Computed values

## Mn2PbPd3 (#129)
DFT (r2SCAN) results
calculated band gap: 0.00 eV

## Cd4F7NO3 (#12)
HSE06+D3 results
net magnetic moment: 0.00 μB per atom

## CaO2Pd (#123)
r2SCAN+rVV10 results
net magnetic moment: 0.00 μB per atom

## AlIn2LiSb2Te2 (#113)
r2SCAN+rVV10 results
shear modulus: 18 GPa
Young's modulus: 46 GPa

## KS8V4 (#160)
DFT (r2SCAN) results
remark: the magnetic order is undecided
largest atomic moment: 1.26 μB
magnetisation: 0.19 T
size of the spin polarisation at Fermi level: 100 %
lead of parallel spins over the best other order: 0.0 meV per magnetic atom

## LaP2Ru2 (#11), He(i)
DFT (r2SCAN) results
change of the cell's net moment with one He atom added: 0.00 μB

## MgO6V2 (#12)
hybrid DFT (HSE06) results
strongest infrared line in HSE06: 551 cm⁻¹
strength of the strongest infrared line in HSE06: 3322 km/mol per formula unit
strength per volume of all the infrared lines in HSE06: 78.40 km/mol per Å³
share of the strongest infrared line in the strength of all, in HSE06: 36 %
highest vibration at Γ, without the longitudinal shift, in HSE06: 1058 cm⁻¹
experiment: highest zone-centre phonon 922 cm⁻¹ (monoclinic brannerite-type, powder, 300 K, Raman)

## TiSi39C40 (Cm)
OFR2 results
formation energy: -0.24 eV per atom

## Pd5RhTe4 (#1)
DFT (r2SCAN) results
volume: 21.3 Å³ per atom

## Ca4Ga7AlO16 (Pm)
DFT (r2SCAN) results
shear modulus: 77 GPa
Young's modulus: 197 GPa

## Li3O4Ta (#13)
the study of doping limits (r2SCAN, against HSE06's band edges) results
n-type doping limit below the conduction-band bottom: 0.81 eV
p-type doping limit above the valence-band top: 1.68 eV

## Cs4Cu2Ga2Li2Na2S3Se5 (#5)
HSEsol results
net magnetic moment: 0.00 μB per atom

## Bi2CsNb3O12Rb2(0001) slab (#166)
DFT (r2SCAN) results
surface energy: 0.08 J/m²

## AgAu3Pd2 (#38)
DFT (r2SCAN) results
shear modulus: 38 GPa
Young's modulus: 106 GPa

## BiLiSr4Te3 (#164)
hybrid DFT (HSE06) results
calculated band gap: 1.25 eV

## Ca2HfO6Ti (#11), neutral Vac(O)
DFT (r2SCAN) results
remark: unsure
change of the net moment by a vacancy: 0.00 μB

## Se3Y2 (#12)
r2SCAN+rVV10 results
formation energy: -2.19 eV per atom

## Rb2Zr9N9 (P4/nmm)
r2SCAN+rVV10 results
formation energy: -1.72 eV per atom

## Al8H8Mo3N16Nb (#194)
DFT (PBEsol) results
net magnetic moment: 0.00 μB per atom

## A-type Dy2O3
r2SCAN, harmonic results
lowest optical phonon at Γ (negative if imaginary) by r2SCAN: 107 cm⁻¹
highest phonon at Γ without the LO shift by r2SCAN: 515 cm⁻¹
lowest phonon among the waves that double the cell (negative if imaginary) by r2SCAN: 63 cm⁻¹
most imaginary phonon (negative, or 0 if there is none) by r2SCAN: 0 cm⁻¹
top of the phonon spectrum by r2SCAN: 631 cm⁻¹
mean phonon frequency by r2SCAN: 302 cm⁻¹
experiment: Dy2O3 (Ia-3): highest zone-centre phonon 589 cm⁻¹ (powder, Raman)

## AsTe2Zn3 (#61)
r2SCAN+rVV10 results
shear modulus: 27 GPa
Young's modulus: 70 GPa

## Ti4InAlN2 (Pmmn)
DFT (r2SCAN) results
shear modulus: 113 GPa
Young's modulus: 275 GPa

## NTaTe(001) slab (#129)
DFT (r2SCAN) results
surface energy: 0.05 J/m²

## Al2CaLi2MgN4 (#7)
DFT (r2SCAN) results
bulk modulus: 106 GPa